Simulation summary

We ran HSE03+SOC on wurtzite SiGe (space group P6₃mc, No. 186) and found that its calculated minimum direct band gap is 0.898 eV.

When h-BN (-0.75% biaxial strain in the (0001) plane) is calculated with rev-vdW-DF2, the calculated minimum direct band gap is 3.582 eV. As measured, BN (hexagonal (layered), P63/mmc) has a smallest direct gap of 6.42 eV (film, 300 K, photocurrent excitation spectroscopy).

We ran PBE on fluorite TiO₂ and found that its volume is 9.4 Å^3/atom. In experiments on TiO2 (P42/mnm), the volume is 10.41 Å³/atom (diffraction).

We ran SCAN on YLuO₃ (space group P3m1, No. 156) (-1% biaxial strain in the (0001) plane) and found that its calculated band-gap energy is 4.72 eV.

We ran RPBE on ScVC2 (space group R-3m) (+1.2% biaxial strain in the (10-10) plane) and found that its density of states within about 0.2 eV of the Fermi energy is 0.220 states/eV per atom and its average Fermi velocity is 4.175 10⁵ m/s.

When SnGeSi₄O₁₂ (space group C2, No. 5) (-0.8% biaxial strain in the (001) plane) is calculated with PBEsol, the energy difference ΔE with respect to the unstrained lattice is 0.594 meV per atom and the avg. in-plane stress (+ = tension) is -0.528 GPa.

We ran PET-MAD-S 1.6 (machine-learned potential) on TiMoN₂ (space group P6̄m2, No. 187) (+1% uniaxial strain along [0001]) and found that its volume is 9.9 Å^3/atom.

When Sr₂HfZrO₆ (space group Fm3̄m, No. 225) is calculated with PBE, the volume is 14.4 Å^3/atom.

We ran PBE on CaBi₂O₄ (space group Imma, No. 74) and found that its calculated band-gap energy is 1.73 eV.

When rock-salt InN (space group Fm-3m) is calculated with RPBE, the density of states within about 0.2 eV of the Fermi energy is 0.024 states/eV per atom.

When Ni3Ag3Sn2 (space group Pm) is calculated with PBE, the density of states within about 0.2 eV of the Fermi energy is 0.725 states/eV per atom.

We ran PET-OMat-S (machine-learned potential) on FePtCo₆ (space group Cmcm, No. 63) and found that its lowest ω_opt(Γ) (< 0 if imaginary) is 98.33 cm⁻¹.

We ran r²SCAN on HfZr₃Si₄Se₄ (space group I4mm, No. 107) and found that its volume is 19.0 Å^3/atom.

We ran PBE+D3(BJ) on Hf2ZrSe3Te3 (space group Cm) (+2% uniaxial strain along [010], other dimensions held) and found that its density of states within about 0.2 eV of the Fermi energy is 0.183 states/eV per atom, its energy difference ΔE with respect to the unstrained lattice is 2.513 meV per atom and its stress along the uniaxial loading direction (positive for tension) is 1.563 GPa.

We ran rev-vdW-DF2 on FeSe (space group P4/nmm, No. 129) (remark: doubtful) and found that its density of states within about 0.2 eV of the Fermi energy is 0.753 states/eV per atom and its average Fermi velocity is 2.446 10⁵ m/s.

When SnGe₃ (space group R3m, No. 160) is calculated with PBE, the volume is 27.1 Å^3/atom.

We ran PET-OMat-S (machine-learned potential) on Al₃AsBi₂ (space group P3m1, No. 156) and found that its elastic modulus C44 is 23.97 GPa, its Poisson's ratio (Voigt–Reuss–Hill average) is 0.256, its polycrystalline longitudinal elastic wave velocity vl is 3.879 km s⁻¹, its polycrystalline shear wave velocity is 2.220 km s⁻¹ and its Debye temperature from elastic constants is 236.3 K.

We ran PBEsol on monoclinic WO3 (space group P21/c) (-1% biaxial strain in the (001) plane) and found that its energy difference ΔE with respect to the unstrained lattice is 0.636 meV per atom and its avg. in-plane stress (+ = tension) is -0.503 GPa.

When W₂In₂BC (space group Amm2, No. 38) is calculated with PBEsol, the ΔEf is 0.34 eV atom⁻¹.

We ran PBE+U on K₃Fe₂O₄ (space group Fdd2, No. 43) and found that its maximum site-projected spin moment is 4.150 Bohr magnetons.

When gamma′-Ni₃Al (space group Pm3̄m, No. 221) (+0.8% uniaxial strain along [001]) is calculated with PBEsol, the total magnetic moment per atom is 0.17 Bohr magnetons per atom. Experimentally, unstrained Ni3Al (L12, Pm-3m) has a saturation moment per atom of 0.0575 μB.

When ZrMoCN (space group R3m) is calculated with PBE, the volume is 11.3 Å^3/atom.

When hexagonal close-packed Ru (at 10 GPa) is calculated with EAM (force field), the volume is 13.4 Å^3/atom. Experiment gives Ru (P63/mmc) at ambient pressure a volume of 13.57 Å³/atom (diffraction).

We ran PBE on NaLiS₂ (space group P6₃/mmc, No. 194) (+2.25% biaxial strain in the (0001) plane) and found that its relative change in the (0001) interplanar spacing is -0.982 %.